DFT results

formula, space group, case, functional, remark, highest Γ-point phonon frequency [cm^-1], measured
Cd4Zn4Se7Te, "P3m1, trigonal", -, MACE-MPA-0+D3(BJ) (machine-learned potential), without LO-TO splitting, 228, -
Ni2AgCu2, "I4mm, tetragonal", -, EAM (force field), without LO-TO splitting, 265, -
La2Ni4P3, "I-4m2, tetragonal", -, HSE06, without LO-TO splitting, 383, -
RbMgAuTe2, I-4m2, -, AM05, without LO-TO splitting, 255, -
C24H14N2O2Se2, "P2_1/c, monoclinic", -, rVV10, without LO-TO splitting, 3374, -
W16AgAu, C2/m, -, PET-MAD-S 1.6 (machine-learned potential), without LO-TO splitting, 213, -
RbLiSiF6, "P312, trigonal", -, PET-MAD-S 1.6 (machine-learned potential), without LO-TO splitting, 748, -
Mo4Al3, "Fmmm, orthorhombic", -, PBEsol, without LO-TO splitting, 364, -
Ba3CoV2O9, "P-3m1, trigonal", -, PET-OMat-S (machine-learned potential), without LO-TO splitting, 728, -
willemite-II Si3N4, I-43d, +1.5% biaxial strain in the (001) plane, PBEsol, without LO-TO splitting, 906, unstrained Si3N4 (P63/m): highest zone-centre phonon 1047 cm⁻¹ (Raman)
PbAg2SnS4, "I222, orthorhombic", -, PET-OMAD-S (machine-learned potential), doubtful: it relaxed to a cell whose proportions differ from the given one's by over 8%; without LO-TO splitting, 335, -
Ti6N6TeS2, "P-31m, trigonal", -, PBEsol, without LO-TO splitting, 668, -